Lattice constant a, by material and method

ZnI2 (P42/nmc)
- calculated, r2SCAN+D3(BJ): 4.152 Å
- measured: 4.338 Å (HgI2 type (C13), tetragonal, 298 K)

orange HgI2 (I41/amd)
- calculated, HSE06+D3: 8.931 Å
- measured: 8.776 Å (diffraction)
- measured: 8.786 Å (200 K, diffraction)

K3SmGa3B12S12I (P6322)
- calculated, BLYP: 13.23 Å
- calculated, r2SCAN-L: 12.9 Å
- calculated, HSEsol: 12.87 Å
- calculated, PBE: 13.05 Å
- calculated, PBEsol: 12.94 Å
- calculated, r2SCAN+D4: 12.85 Å
- calculated, HSE06+D3: 12.67 Å
- calculated, PBE0: 12.95 Å
- measured: 12.921 Å (293 K, diffraction)

Th2BiN2 (I4/mmm)
- calculated, r2SCAN: 4.071 Å
- measured: 4.075 Å (X-ray diffraction)

tetragonal CHN
- calculated, HSE06+D3: 4.424 Å
- measured: 4.63 Å (phase I (tetragonal, high-temperature), diffraction)

AgGaP2Se6 (P-31c)
- calculated, HSE06+D3: 6.372 Å
- calculated, r2SCAN+D3(BJ): 6.365 Å
- measured: 6.375 Å (diffraction)

Ti5AlSn2 (I4/mcm)
- calculated, r2SCAN: 10.54 Å
- measured: 10.558 Å (powder, X-ray Rietveld refinement)
- measured: 10.549 Å

Mg2CoH5 (P4/nmm)
- calculated, HSE06: 4.398 Å
- calculated, r2SCAN: 4.406 Å
- measured: 4.463 Å (Mg2CoH5 type)

SmCuSn (P63mc)
- calculated, PBEsol: 4.556 Å
- measured: 4.551 Å (single crystal, single-crystal X-ray diffraction)

double perovskite Ba2CaReO6 (Fm-3m)
- calculated, r2SCAN: 8.368 Å
- measured: 8.371 Å (diffraction)

Ba3Si6N2O12 (P-3)
- calculated, HSE06: 7.527 Å
- calculated, r2SCAN: 7.519 Å
- measured: 7.505 Å
- measured: 7.5 Å
- measured: 7.505 Å
- measured: 7.522 Å (X-ray diffraction)

UPtIn (P-62m)
- calculated, PBEsol: 7.259 Å
- measured: 7.413 Å (Fe2P type)
- measured: 7.405 Å (Fe2P type)

kochkarite (PbBi4Te7)
- calculated, PBE+D3(BJ): 4.412 Å
- measured: 4.423 Å (powder, X-ray diffraction)
- measured: 4.426 Å (trigonal)
- measured: 4.421 Å (trigonal)

CeAuGe (P63mc)
- calculated, PBEsol: 4.401 Å
- measured: 4.457 Å (NdPdSb type)
- measured: 4.46 Å (diffraction)
- measured: 4.457 Å (15 K, neutron powder diffraction)

Heusler Co2FeGa
- calculated, r2SCAN: 5.671 Å
- calculated, MS2: 5.657 Å
- calculated, B3LYP: 5.757 Å
- calculated, vdW-DF-cx: 5.651 Å
- calculated, HSE06: 5.786 Å
- calculated, PBE0: 5.735 Å
- calculated, PBEsol: 5.636 Å
- calculated, LDA: 5.571 Å
- measured: 5.737 Å
- measured: 5.741 Å (polycrystal, 295 K, powder X-ray diffraction)

L21 PrAu2In
- calculated, PBEsol: 7.001 Å
- measured: 7.055 Å (Heusler type, 298 K, cubic cell doubled relative to CsCl cell)